Calculated properties

DFT-r2SCAN run on monoclinic Ca2Pt2Ga intermetallic (C2/m) finished: cell parameter a = 7.050 Å, b-axis lattice constant = 8.870 Å, unit cell dimension c = 4.199 Å, crystal density = 8.495 g/cc, average nearest-neighbour interatomic distance = 2.751 Å, Ca–neighbour distance averaged over the 15 closest atoms = 3.329 Å
DFT-r2SCAN run on rhombohedral Zn3S2Se (R3m), +3% biaxial strain in the (0001) plane finished: cell parameter a = 3.988 Å, unit cell dimension c = 28.07 Å, crystal density = 4.372 g/cc, average nearest-neighbour interatomic distance = 2.369 Å, shortest Se–neighbor distance in the first coordination shell = 2.448 Å, longest Se bond length in the first coordination shell = 2.463 Å
DFT-r2SCAN run on rhombohedral sodium tantalum bismuth oxide Na2TaBiO6 (R3) finished: cell parameter a = 5.572 Å, unit cell dimension c = 13.82 Å, crystal density = 7.133 g/cc, average nearest-neighbour interatomic distance = 2.057 Å, shortest Na–neighbor distance in the first coordination shell = 2.318 Å, longest Na bond length in the first coordination shell = 2.334 Å
DFT-r2SCAN run on monoclinic Nb4VCrC2N4 (Cm), -3% biaxial strain in the (100) plane finished: cell parameter a = 5.950 Å, b-axis lattice constant = 5.419 Å, unit cell dimension c = 7.436 Å, crystal density = 7.811 g/cc, average nearest-neighbour interatomic distance = 2.113 Å, shortest Cr–neighbor distance in the first coordination shell = 2.029 Å
r2SCAN+D3(BJ) run on rhombohedral ordered GaSe0.5S0.5 (R3m), +2% biaxial strain in the (0001) plane finished: cell parameter a = 3.739 Å, unit cell dimension c = 23.30 Å, crystal density = 4.423 g/cc, average nearest-neighbour interatomic distance = 2.410 Å, shortest Se–neighbor distance in the first coordination shell = 2.450 Å, longest Se bond length in the first coordination shell = 2.450 Å
DFT-PBEsol run on tetragonal Sc2HfCu intermetallic (P4/mmm) finished: cell parameter a = 3.133 Å, unit cell dimension c = 7.872 Å, crystal density = 7.133 g/cc, average nearest-neighbour interatomic distance = 2.878 Å
DFT-r2SCAN run on tetragonal HfPtPdCu intermetallic (I-4m2) finished: cell parameter a = 3.986 Å, unit cell dimension c = 7.731 Å, crystal density = 14.69 g/cc, average nearest-neighbour interatomic distance = 2.776 Å
DFT-r2SCAN run on rhombohedral zinc gallium aluminum oxide Zn2GaAl3O8 (R-3m), +1.2% biaxial strain in the (0001) plane finished: cell parameter a = 5.805 Å, unit cell dimension c = 14.11 Å, crystal density = 4.952 g/cc, average nearest-neighbour interatomic distance = 1.935 Å, shortest Zn–neighbor distance in the first coordination shell = 1.966 Å, longest Zn bond length in the first coordination shell = 1.968 Å
DFT-r2SCAN run on tetragonal silver bismuth fluoride AgBiF4 (P4/mmm) finished: cell parameter a = 3.960 Å, unit cell dimension c = 5.806 Å, crystal density = 7.165 g/cc, average nearest-neighbour interatomic distance = 2.405 Å
DFT-r2SCAN run on Cu2InAlTe4 (I-42m) finished: cell parameter a = 6.131 Å, unit cell dimension c = 12.26 Å, crystal density = 5.616 g/cc, average nearest-neighbour interatomic distance = 2.620 Å
r2SCAN+rVV10 run on monoclinic WMo2STe3Se2 (Cm), -1.5% biaxial strain in the (001) plane finished: cell parameter a = 17.28 Å, b-axis lattice constant = 3.344 Å, unit cell dimension c = 7.269 Å, crystal density = 7.675 g/cc, average nearest-neighbour interatomic distance = 2.542 Å, shortest Mo–neighbor distance in the first coordination shell = 2.396 Å
DFT-r2SCAN run on cubic ScCo4Zn intermetallic (F-43m) finished: cell parameter a = 6.761 Å, crystal density = 7.438 g/cc, average nearest-neighbour interatomic distance = 2.527 Å, shortest Zn–neighbor distance in the first coordination shell = 2.803 Å, longest Zn bond length in the first coordination shell = 2.928 Å
DFT-r2SCAN run on rhombohedral NaGeP (R3m) finished: cell parameter a = 3.636 Å, unit cell dimension c = 17.01 Å, crystal density = 3.238 g/cc, average nearest-neighbour interatomic distance = 2.603 Å
DFT-r2SCAN run on rhombohedral cadmium aluminum bismuth telluride CdAlBiTe (R3m) finished: cell parameter a = 4.547 Å, unit cell dimension c = 22.50 Å, crystal density = 5.885 g/cc, average nearest-neighbour interatomic distance = 2.735 Å
DFT-r2SCAN run on C49 ZrSi2 finished: cell parameter a = 3.690 Å, b-axis lattice constant = 14.86 Å, unit cell dimension c = 3.666 Å, crystal density = 4.871 g/cc, average nearest-neighbour interatomic distance = 2.571 Å, shortest Zr–neighbor distance in the first coordination shell = 2.723 Å; vs lab value: a = 3.72, b = 14.76, c = 3.67 Å (diffraction, on the paper's own axes), density = 4880 kg/m³ (orthorhombic)
DFT-r2SCAN run on orthorhombic cesium gold arsenide Cs2AuAs (Cmcm), at 2 GPa finished: cell parameter a = 10.82 Å, b-axis lattice constant = 7.740 Å, unit cell dimension c = 6.440 Å, crystal density = 6.620 g/cc, average nearest-neighbour interatomic distance = 3.057 Å, shortest As–neighbor distance in the first coordination shell = 2.493 Å
r2SCAN+rVV10 run on GeAs4STe6 (P-3m1) finished: cell parameter a = 4.013 Å, unit cell dimension c = 23.04 Å, crystal density = 6.048 g/cc, average nearest-neighbour interatomic distance = 2.824 Å
DFT-HSE06 run on Cu2CdSiS2Se2 (Fmm2) finished: cell parameter a = 7.897 Å, b-axis lattice constant = 7.967 Å, unit cell dimension c = 10.69 Å, crystal density = 4.833 g/cc, average nearest-neighbour interatomic distance = 2.283 Å, shortest Cd–neighbor distance in the first coordination shell = 2.590 Å
DFT-r2SCAN run on tetragonal Ir2Pt intermetallic (I4/mmm) finished: cell parameter a = 2.734 Å, unit cell dimension c = 11.71 Å, crystal density = 21.98 g/cc, average nearest-neighbour interatomic distance = 2.681 Å
DFT-r2SCAN run on rhombohedral GaAl3SbAs3 (R3m), -3.6% uniaxial strain along [1-100] finished: cell parameter a = 4.000 Å, unit cell dimension c = 40.39 Å, crystal density = 4.324 g/cc, average nearest-neighbour interatomic distance = 2.463 Å, shortest As–neighbor distance in the first coordination shell = 2.446 Å, longest As bond length in the first coordination shell = 2.482 Å
DFT-r2SCAN run on tetragonal hafnium tin oxide Hf3SnO8 (I-42m), +3.6% biaxial strain in the (001) plane finished: cell parameter a = 5.248 Å, unit cell dimension c = 10.29 Å, crystal density = 9.161 g/cc, average nearest-neighbour interatomic distance = 2.068 Å, shortest Hf–neighbor distance in the first coordination shell = 2.105 Å, ε_⊥ (normal to the (001) plane) = -1.847 %
DFT-r2SCAN run on YNiSi (P4/nmm) finished: cell parameter a = 4.068 Å, unit cell dimension c = 6.413 Å, crystal density = 5.498 g/cc, average nearest-neighbour interatomic distance = 2.535 Å
DFT-r2SCAN run on trigonal Ga3NPSb (P3m1), at 2 GPa finished: cell parameter a = 3.751 Å, unit cell dimension c = 9.498 Å, crystal density = 5.393 g/cc, average nearest-neighbour interatomic distance = 2.201 Å, shortest Ga–neighbor distance in the first coordination shell = 1.942 Å, longest Ga bond length in the first coordination shell = 2.519 Å
r2SCAN+D3(BJ) run on ZrTiSnS6 (P3m1) finished: cell parameter a = 3.588 Å, unit cell dimension c = 17.46 Å, crystal density = 3.838 g/cc, average nearest-neighbour interatomic distance = 2.519 Å, shortest Zr–neighbor distance in the first coordination shell = 2.545 Å, longest Zr bond length in the first coordination shell = 2.545 Å
DFT-r2SCAN run on orthorhombic Nb11Os intermetallic (Immm), at 12 GPa finished: cell parameter a = 4.549 Å, b-axis lattice constant = 6.438 Å, unit cell dimension c = 13.60 Å, crystal density = 10.11 g/cc, average nearest-neighbour interatomic distance = 2.755 Å, shortest Os–neighbor distance in the first coordination shell = 2.743 Å
DFT-HSE06 run on CsCdSb (P63/mmc) finished: cell parameter a = 4.874 Å, unit cell dimension c = 11.99 Å, crystal density = 4.940 g/cc, average nearest-neighbour interatomic distance = 3.247 Å
DFT-HSE06 run on Cd3ZnSe3Te (Pm), -1.6% biaxial strain in the (010) plane finished: cell parameter a = 6.978 Å, b-axis lattice constant = 4.420 Å, unit cell dimension c = 7.395 Å, crystal density = 5.585 g/cc, average nearest-neighbour interatomic distance = 2.575 Å, shortest Cd–neighbor distance in the first coordination shell = 2.642 Å
DFT-r2SCAN run on InAlAsSb (Pmm2) finished: cell parameter a = 4.305 Å, b-axis lattice constant = 4.352 Å, unit cell dimension c = 6.135 Å, crystal density = 4.889 g/cc, average nearest-neighbour interatomic distance = 2.590 Å, shortest Al–neighbor distance in the first coordination shell = 2.519 Å
DFT-r2SCAN run on orthorhombic V3Zn intermetallic (Cmmm) finished: cell parameter a = 3.100 Å, b-axis lattice constant = 3.992 Å, unit cell dimension c = 8.615 Å, crystal density = 6.799 g/cc, average nearest-neighbour interatomic distance = 2.527 Å
DFT-r2SCAN run on Cs2Ag2HfSe3S (P1) finished: cell parameter a = 6.274 Å, b-axis lattice constant = 6.295 Å, unit cell dimension c = 7.847 Å, crystal density = 5.430 g/cc, average nearest-neighbour interatomic distance = 2.765 Å
DFT-r2SCAN run on orthorhombic MgY2Cu intermetallic (Cmmm) finished: cell parameter a = 4.956 Å, b-axis lattice constant = 4.966 Å, unit cell dimension c = 7.938 Å, crystal density = 4.516 g/cc, average nearest-neighbour interatomic distance = 3.086 Å, Cu–neighbour distance averaged over the 8 closest atoms = 2.989 Å
rVV10 run on monoclinic silver cadmium iodide AgCdI3 (C2/m) finished: cell parameter a = 18.55 Å, b-axis lattice constant = 4.470 Å, unit cell dimension c = 8.741 Å, crystal density = 5.590 g/cc, average nearest-neighbour interatomic distance = 2.874 Å, β (conventional cell) = 99.73 °